First-principles data

According to DFT-r2SCAN, a (100)-oriented film of NbWSi4 (niobium tungsten silicide) (~8 Å thick ({001} of the parent tetragonal lattice)) has an electronic DOS in a window of about ±0.2 eV centered on the Fermi energy of 0.523 states/eV per atom.
At the PBEsol+D3(BJ) level, a sheet of tetragonal BiOCl (P4/nmm) (1 layer) shows a calculated minimum direct band gap of 3.398 eV. In the lab, bulk BiOCl (P4/nmm) shows a smallest direct gap of 3.5 eV (298 K, optical absorption).
At the vdW-DF-cx level, MgCdZn2O4 (magnesium cadmium zinc oxide) (Amm2, no. 38) shows a calculated bandgap of 0.79 eV.
According to DFT-r2SCAN, Hf4Ti2C3N3 (C2/m) (remark: doubtful: it includes the strain energy of another functional's geometry) has a formation energy of -1.58 eV per atom.
According to PBE+D3(BJ), Sb substituting for Se in 3R-MoSSe (R3m) (8.33% Sb) has a calculated widest band gap in the vicinity of the Fermi level of 0.561 eV and a calculated E_LUMO − E_HOMO of 0.000 eV. In experiments on MoSSe (P3m1), the optical gap is 1.78 eV (film, 1 layer, 0 K, photoluminescence of the neutral exciton).
According to DFT-PBEsol, a (0001)-oriented film of intermetallic Ti3In (thickness ~7 Å, Hf replacing the outermost In atoms) has a ⟨dNN⟩ of 2.835 Å, a thickness excluding van der Waals radii of 5.167 Å and a nearest-neighbour separation between a substitutional atom and the host film of 2.932 Å.
At the DFT-r2SCAN level, the (110) surface plane of B2 ruthenium monoaluminide (8.4 Å thick) (remark: doubtful: it includes the strain energy of another functional's geometry) shows a surface energy σ of 2.40 J/m^2.
At the DFT-PBE level, a neutral vacancy on the nitrogen sublattice (V_N) (next to 1 Al, 1 Ga and 2 Sc) in Sc2GaAl3N6 (scandium gallium aluminum nitride) (Cm, no. 8) (36 atoms/cell) shows a total magnetic moment per cell of 1 μ_B and a maximum atom-resolved spin moment of 0.260 μ_B.
According to PW91, the (001) surface plane of Pd (palladium) (Fm-3m, no. 225) (3.9 Å thick) (remark: doubtful: it includes the strain energy of another functional's geometry) has a surface energy σ of 1.49 J/m^2. Experimentally, Pd (fcc, Fm-3m) has a mean surface energy of 2.1 J/m².
At the PBE+D3 level, a sheet of CaHBr (P4/nmm) (2 layers) shows a calculated bandgap of 4.17 eV.
At the DFT-PBEsol level, the (10-10) surface plane of TiCoSi (titanium cobalt silicide) (P-62m, no. 189) (10.3 Å thick) shows a workfunction of 3.95 eV.
According to HSE06@PBE, a neutral selenium-on-tellurium antisite defect (Se_Te) (site 2 of 4) in Ge4SeSnTe4 (Cm, no. 8) (30 atoms/cell) (remark: doubtful: the k-points may have missed a band edge, or a crossing of bands) has a calculated widest band gap in the vicinity of the Fermi level of 1.040 eV and a calculated E_LUMO − E_HOMO of 1.040 eV.
At the DFT-PBEsol level, ordered CaTe0.75Se0.25 (Pm-3m, no. 221) shows a lattice parameter a of 6.198 Å.
According to DFT-r2SCAN, the (11-20) surface of GaAlNP (R3m) (8.7 Å film) has an IP of 4.82 eV.
According to DFT-PBE, the (100) surface plane of CNNb2 (Imm2, no. 44) (4.5 Å thick) has an electronic DOS in a window of about ±0.2 eV centered on the Fermi energy of 0.731 states/eV per atom.
According to DFT-PBEsol, Ca3MgCdO5 (Imm2) has a formation energy of -2.58 eV per atom.
At the r2SCAN+rVV10 level, lead replacing antimony (Pb_Sb) in pyrite-type platinum diantimonide (Pa-3, no. 205) (12.5% Pb doping) shows an electronic DOS in a window of about ±0.4 eV centered on the Fermi energy of 0.340 states/eV per atom.
At the MACE-MPA-0+D3(BJ) (machine-learned potential) level, HfO8SiTiZr (I-4m2, no. 119) shows an isotropic shear modulus μ (Hill approximation) of 71.82 GPa, a Young's modulus E in the Hill approximation of 193.1 GPa, a stiffness matrix element C11 of 363.9 GPa, a stiffness matrix element C12 of 82.79 GPa, a stiffness matrix element C13 of 141.2 GPa and a stiffness matrix element C33 of 425.8 GPa.
According to DFT-PBEsol, lutetium replacing strontium (Lu_Sr) in cubic strontium dichloride (sublattice concentration 1/16) (remark: doubtful: the moment doesn't fit the electron count, so bands are partly filled on this k-mesh) has a total magnetic moment per cell of 0.752 μ_B and a maximum atom-resolved spin moment of 0.288 μ_B.
According to Tersoff (force field), the (11-20) surface plane of CSi3 (P3m1, no. 156) (6.7 Å thick) has a surface energy σ of 0.91 J/m^2.
According to PBE+D3(BJ), nitrogen replacing oxygen (N_O) (site 4 of 4) in C3GeO8 (C2, no. 5) (6.25% N doping) has a total magnetic moment per cell of 1 μ_B and a maximum atom-resolved spin moment of 0.859 μ_B.
According to DFT-PBE, ScTaO4 (scandium orthotantalate) (Pc, no. 7) has a conduction-band effective mass of 1.32 m_0.
At the DFT-PBE level, Sr3GaN3 (strontium gallium nitride) (P63/m, no. 176) shows an isotropic shear modulus μ (Hill approximation) of 37.49 GPa, a Young's modulus E in the Hill approximation of 93.22 GPa, a stiffness matrix element C11 of 106.7 GPa, a stiffness matrix element C12 of 27.61 GPa, a stiffness matrix element C13 of 40.31 GPa and a stiffness matrix element C33 of 117.7 GPa.
At the PET-OMat-S (machine-learned potential) level, a neutral scandium-on-yttrium antisite defect (Sc_Y) (site 2 of 2) in YScAlN3 (yttrium scandium aluminum nitride) (P1, no. 1) (24-atom cell, chemical potentials of the pure elements) shows a formation enthalpy of -0.70 eV.